DFT results

Q: What does DFT (PBEsol) give for HgTlRbS2 in P2/c?
A: The highest zone-centre vibration of the computed cell is 351.7 cm⁻¹.

Task: estimate the DFT (PBEsol) result for Ga2InBSb3P in Cm (+2% biaxial strain in the (010) plane).
Answer: mean in-plane stress, positive in tension 2.209 GPa

In experiments on GaCo4Y (alloy, P6/mmm), the saturation moment per atom is 0.7167 μB (4 K, magnetisation to 9 T).
Task: estimate the DFT-LDA result for GaCo4Y in F-43m.
Answer: magnetic moment 0.47 μB/atom

Task: estimate the LMBJ result for Cd4PbSe5 in Imm2 (+1.8% shear strain between [100] and [010]).
Answer: calculated band gap 2.07 eV

Q: What does DFT (r2SCAN) give for HgAu2SiS2Se2 in Fmm2 (on the lattice of Ag2HgSiS2Se2)?
A: The lowest optical phonon at the zone centre (negative if imaginary) is -41.41 cm⁻¹.

Task: estimate the DFT (r2SCAN) result for V2TiO4 in Imma.
Answer: lowest optical phonon at the zone centre (negative if imaginary) 158.7 cm⁻¹

Q: What does DFT (r2SCAN) give for Ni3PdIn4 in Im-3m?
A: The formation energy is -0.21 eV/atom.

Q: What does DFT (r2SCAN) give for NiZnMg2 in P4/mmm?
A: The density is 4.690 g/cm³, the mean distance to the nearest neighbour is 2.710 Å, the lattice constant a is 4.339 Å, the lattice constant c is 3.248 Å and the mean distance from the Zn site to its 14 nearest neighbours is 2.889 Å.

Q: What does DFT (r2SCAN) give for CmPt2 in Fd-3m?
A: The formation energy is -1.16 eV/atom.

Experimentally, ScN (rock-salt, Fm-3m) has a smallest direct gap of 2.1 eV.
Task: estimate the hybrid DFT (HSE06) result for scandium(III) nitride in P-6m2.
Answer: calculated smallest direct gap 0.894 eV

As measured, AgGaSe2 (chalcopyrite, I-42d) has a band gap of 1.83 eV (300 K).
Task: estimate the r2SCANh result for silver selenogallate in P-4m2.
Answer: calculated smallest direct gap 0.913 eV

Q: What does HISS give for Rh3Ni2 in C2/m?
A: The volume is 12.3 Å³/atom.

Task: estimate the MS1 result for Bi2Al5AsSe3 in Pmm2.
Answer: calculated band gap 0.89 eV

Task: estimate the DFT (PBEsol) result for Mo5Ti2Ta in I4/mmm.
Answer: formation energy -0.12 eV/atom

Q: What does hybrid DFT (HSE06) give for Al4AgNiIr2 in Cmmm?
A: The bulk modulus is 181 GPa.

Q: What does DFT-LDA give for Hg2CdMg3S6 in C2/m?
A: The volume is 22.8 Å³/atom.

In the lab, unstrained TaN (hexagonal, P-62m) shows a density of 14.1 g/cm³ (directly measured, not X-ray density). In the lab, unstrained TaN (ε, hexagonal, P-62m) shows a = 5.191, c = 2.906 Å.
Q: What does DFT (r2SCAN) give for ε-tantalum(III) nitride in P-62m (+1.6% biaxial strain in the (0001) plane)?
A: The lattice constant a is 5.284 Å, the lattice constant c is 2.889 Å, the density is 13.90 g/cm³, the mean distance to the nearest neighbour is 2.102 Å, the shortest distance from Ta to its first shell of neighbours is 2.063 Å and the longest distance from Ta to its first shell of neighbours is 2.179 Å.

Task: estimate the DFT-LDA result for AlGaTeS in P3m1 (-1.6% biaxial strain in the (0001) plane).
Answer: energy relative to the unstrained cell 4.431 meV/atom and mean in-plane stress, positive in tension -1.785 GPa

Task: estimate the DFT (PBEsol) result for TlSbBr6 in C2/m.
Answer: calculated band gap 0.74 eV

Experiment gives WO3 (monoclinic, P21/c) a band gap of 2.8 eV.
Q: What does AM05 give for tetragonal tungstia in P4/ncc?
A: The calculated band gap is 0.99 eV.

Q: What does DFT (PBEsol) give for Nb2KRbO6 in I4mm?
A: The formation energy is -2.56 eV/atom.

Q: What does DFT (r2SCAN) give for ScNiF6 in R-3 (at 3 GPa)?
A: The calculated band gap is 0.90 eV.

Task: estimate the evGW@r2SCAN result for BiGaTeSe in Cm.
Answer: calculated band gap 0.33 eV

Task: estimate the MACE-MPA-0 (machine-learned potential) result for SnAuCu in I4/mmm (remark: without LO-TO splitting).
Answer: highest zone-center phonon 159 cm-1

Q: What does SevenNet-l3i5 (machine-learned potential) give for ordered Au2Te0.5Se2.5 in I4/m?
A: The formation energy is 0.05 eV/atom.

Task: estimate the DFT (r2SCAN) result for ordered Mg0.2Cd0.8Te in I-4.
Answer: bulk modulus 40 GPa

Q: What does WC give for Ba2CdWO6 in I4/m?
A: The calculated band gap is 3.18 eV.

Task: estimate the hybrid DFT (HSE06) result for GaIn4PAs4 in Imm2.
Answer: formation energy -0.36 eV/atom

Q: What does DFT (PBEsol) give for AgGa2Zn5 in I4/mmm (remark: without LO-TO splitting)?
A: The highest zone-center phonon is 191 cm-1.

Q: What does HISS give for Sn2ZnLa in P4/nmm?
A: The density of states within about 0.2 eV of the Fermi level is 0.414 states/eV per atom, the shear modulus (Hill average) is 38.72 GPa, the Young's modulus (Hill average) is 96.02 GPa, the elastic constant C11 is 120.2 GPa, the elastic constant C12 is 38.47 GPa and the elastic constant C13 is 42.29 GPa.

Q: What does optB88-vdW give for TaTi2Mg in Cmmm?
A: The calculated band gap is 0.00 eV.

Task: estimate the hybrid DFT (HSE06) result for Sn2CdI4Br2 in C2/m (remark: doubtful: it includes the strain energy of another functional's geometry).
Answer: energy of mixing from CdSn2I6 and CdSn2Br6 in the C2/m structure 1.616 meV/atom